- NaBaBi intermetallic (F-43m, no. 216): GGA-PBEsol (remark: doubtful) harmonic average of the effective mass of holes over crystal directions 0.899 m_0
- CdZn2SSe2 (I-4m2, no. 119): GGA-PBEsol (remark: doubtful) static εr 10.5
- Gd2B (R-3m): HSE min. optical phonon freq. at Γ (imag. as negative) 95.17 1/cm
- Cd6SSe2Te3 (Pm, no. 6): GGA-PBEsol cell volume per atom 30.3 A^3/atom
- CsLiGeF6 (P312, no. 149), same cell size and shape as RbLiGeF6: r²SCAN calculated smallest valence-to-conduction band gap at the same k-point 7.243 eV
- barium strontium zinc germanide BaSrZn2Ge2 (P-3m1, no. 164): GGA-PBEsol heat of formation -0.53 eV atom⁻¹
- CaZn2P2 (P-3m1): r²SCAN calculated bandgap 1.12 eV
- WAl5 intermetallic (P6_322, no. 182): GGA-PBEsol heat of formation -0.16 eV atom⁻¹
- Cd3Zn2S4Se (R3m, no. 160): r²SCAN min. optical phonon freq. at Γ (imag. as negative) 26.60 1/cm
- RbNaMg2Bi2 intermetallic (P4mm, no. 99): PBEsol+D3(BJ) (remark: doubtful: the gap is so narrow that the bands may be inverted) harmonic average of the effective mass of holes over crystal directions 0.404 m_0
- indium gallium aluminum antimonide In3GaAl2Sb6 (P3m1, no. 156): PET-MAD-S 1.6+D3(BJ) (machine-learned potential) elastic stiffness coefficient c44 18.99 GPa, ν_VRH 0.287, empirical Vickers hardness estimate 3.595 GPa, longitudinal wave speed cL in a polycrystal 3.895 km s⁻¹, transverse sound velocity vt of the polycrystalline aggregate 2.128 km s⁻¹, Debye temperature ΘD from the average sound velocity 223.6 K
- SrFe2SiP (I4mm, no. 107): r2SCAN+rVV10 heat of formation -0.47 eV atom⁻¹
- Ga4NPAs2 (I-4, no. 82): r²SCAN cell volume per atom 18.7 A^3/atom
- SiGe5N8 (Cc): DD-PBE0 calculated bandgap 4.75 eV
- La2InS4Cl (C2/m): GGA-PBEsol bulk elastic modulus 70 GPa
- CdSbP (C2, no. 5): MACE-MPA-0 (machine-learned potential) cell volume per atom 27.9 A^3/atom
- L12 FePd3 (Pm-3m): TASK net spin moment 1.12 Bohr magnetons per atom [measured: saturation moment per atom = 1.09 μB (Cu3Au type, 0 K, ordered state)]
- Li4NCl (R-3m, no. 166), under biaxial strain of +1% in the (0001) plane: GGA-PBEsol unit-cell parameter a 3.648 Å, c lattice constant 19.54 Å, theoretical density 1.708 g/cc, mean nearest-neighbour distance 2.074 Å, d_min(N–first shell) 1.899 Å, longest center-to-vertex distance in the N coordination polyhedron 2.119 Å [measured: unstrained Li4NCl (R-3m): a = 3.662, c = 19.772 Å (powder)]
- strontium calcium tin selenide Sr2CaSnSe4 (P2/m, no. 10): GGA-PBEsol static εr 19.9
- VMoS3Se (P1, no. 1): r2SCAN+D3(BJ) cell volume per atom 18.0 A^3/atom
- MgZnIn intermetallic (F-43m, no. 216), same cell size and shape as MgAuIn: LDA DOS within ~0.2 eV of EF 0.335 states/eV per atom, average Fermi velocity 10.63 10⁵ m/s
- Ga3Al4P6As (R3m, no. 160): GGA-PBEsol effective mass of electrons 0.34 m_0
- In3SbSe2 (I4/mmm, no. 139): LDA calculated bandgap 0.00 eV
- HfZr5Rh4Cu2 intermetallic (I4mm, no. 107), under biaxial strain of +3% in the (110) plane: LDA DOS within ~0.4 eV of EF 0.912 states/eV per atom